DFT results

* tetradymite-type Sb<sub>2</sub>SeTe<sub>2</sub> (space group R-3m): optB88-vdW energy of formation -0.18 eV/atom
* Cs<sub>2</sub>HgSe<sub>2</sub> (space group Pbam): r2SCAN0 lattice constant a 8.299 Å, lattice constant b 10.474 Å, lattice constant c 4.781 Å; vs observed: a = 8.185, b = 10.33, c = 4.711 Å (100 K, diffraction, on the paper's own axes)
* AlB2-type B<sub>2</sub>V: r2SCAN+rVV10 volume 7.7 Å³/atom; vs observed: volume 7.82 Å³/atom (diffraction)
* rocksalt SeSr (space group Fm-3m): r2SCAN lattice constant a 6.274 Å; vs observed: a = 6.246 Å (rock salt)
* NNaO<sub>2</sub> (space group Imm2): r2SCAN+rVV10 (remark: the highest of several in any direction) LO phonon at Γ 1386 cm⁻¹
* Ba<sub>2</sub>Cl<sub>2</sub>Cu<sub>3</sub>O<sub>4</sub> (space group I4/mmm): optB88-vdW spin moment of Cu 0.43 μB; vs observed: ordered moment 0.61 μB (for Cu, the larger of two copper sites' nearly equal moments, at 5 K, by neutron diffraction, on a powder)
* MgO: PBEsol volume 9.4 Å³/atom; vs observed: volume 9.33 Å³/atom (298 K, diffraction)
* Cr<sub>2</sub>O<sub>3</sub> (space group R-3c): r2SCAN0 calculated band gap 6.13 eV; vs observed: band gap 3.5 eV (eskolaite)
* AsSe<sub>3</sub>Tl<sub>3</sub> (space group R3m): HSE06, corrected for spin-orbit coupling calculated band gap 1.33 eV; vs observed: band gap 1.3 eV
* Ni3P (space group I-4): vdW-DF-cx spin moment of Ni 0.00 μB
* pyrite-type MnTe<sub>2</sub> (space group Pa-3): r2SCAN0 calculated least direct gap 1.94 eV
* Ga<sub>2</sub>S<sub>5</sub>Sn<sub>2</sub> (space group Pna2<sub>1</sub>): optB88-vdW energy of formation -0.67 eV/atom
* rocksalt CdO: MACE-MPA-0 (a learned potential that was trained on PBE), at its own relaxed structure and not DFT's volume 13.6 Å³/atom; vs observed: volume 12.95 Å³/atom (diffraction)
* CrP<sub>4</sub> (space group C2/c): r2SCAN volume 15.6 Å³/atom
* β-NaFeO2-type GaLiSe<sub>2</sub>: r2SCAN energy of formation -1.05 eV/atom
* brucite H<sub>2</sub>MgO<sub>2</sub>: r2SCAN+rVV10 (remark: the highest polar mode's) TO phonon at Γ 3823 cm⁻¹
* IrSn<sub>2</sub> (space group Fm-3m): HSE06+D3 energy of formation -0.45 eV/atom
* Zn3In2S6 (space group P3m1), on the r2SCAN+rVV10 structure: DD-RSH-CAM with spin-orbit coupling calculated least direct gap 1.10 eV; vs observed: band gap 2.8 eV (optical absorption)
* hcp Y: rVV10 longitudinal speed of sound 4.20 km/s, transverse speed of sound 2.46 km/s, Debye temperature 254 K; vs observed: longitudinal speed of sound 4280 m/s (α), transverse speed of sound 2420 m/s (α), Debye temperature 248 K (calorimetric, limit T to 0 K)
* Bi12TiO20 (space group I23): vdW-DF3-opt2 bulk modulus 60 GPa
* dysprosium gallium garnet (Dy<sub>3</sub>Ga<sub>5</sub>O<sub>12</sub>): BLYP (remark: 4f levels left out) calculated least direct gap 3.21 eV
* Ge: LDA bulk modulus 72 GPa; vs observed: bulk modulus 75.2 GPa (diamond, 300 K)
* TmNi2B2C (space group I4/mmm): B3LYP volume 10.8 Å³/atom
* NaCl-type AgF: revTPSS (remark: the same as its TO mode, since it is a metal in this method) LO phonon at Γ 195 cm⁻¹; vs observed: zone-centre LO phonon 320 cm⁻¹ (NaCl structure)